{"formula": "MnSbS₂Br", "sg": "C2/m", "xc": "PBEsol", "lattice parameter a [angstrom]": 12.40, "b lattice parameter [angstrom]": 3.811, "length of lattice vector c [angstrom]": 9.295, "density [g/cm3]": 4.851, "mean nearest-neighbor separation [angstrom]": 2.522, "angle β between the conventional lattice vectors a and c [°]": 91.56, "measured": "a = 12.669, b = 3.851, c = 9.585 Å (diffraction, on the paper's own axes)"}
{"formula": "KNaTe", "sg": "F-43m", "xc": "HSE06", "calculated E_g [eV]": 2.9}
{"formula": "HfTiN₂", "sg": "P4/mmm", "case": "Sn at the Ti position (Sn(Ti)), 1 in 8", "xc": "LDA", "ΔE_sub [eV]": 6.3}
{"formula": "CdZnP2S6", "sg": "C2", "case": "neutral P-on-S antisite (site 2 of 3), 30-atom cell", "xc": "PBE+D3(BJ)", "total spin moment m_s of the cell [μB]": 0.992, "largest single-site spin moment (m_max) [μB]": 0.220}